Computed values

Ag₃F₈ (P2₁/c); DFT-r2SCAN; volume: 14 Å³ per atom [lab value: volume = 13.71 Å³/atom (diffraction)]
Fe₅Hf (F-43m); DFT-PBE; largest atomic moment: 2.90 μB; magnetisation: 1.57 T; size of the spin polarisation at Fermi level: 20 %; lead of parallel spins over the best other order: 132 meV per magnetic atom